First-principles data

compound	space group	functional	result	experimental value
Mg2Ni	I4/mcm	GGA-PBE	volume 17.3 A^3/atom	Mg2Ni (P6222): volume 17.25 Å³/atom (diffraction)
NaNiO2	P63/mmc	r²SCAN	electronic DOS in a window of about ±0.2 eV centered on the Fermi energy 0.409 states/eV per atom; spin polarization near the Fermi level 100 %; maximum spin magnetic moment on a single atom 0.925 μ_B	NaNiO2 (monoclinic Jahn-Teller distorted layered structure, C2/m): ordered moment 1 μB (powder, for Ni, neutron diffraction)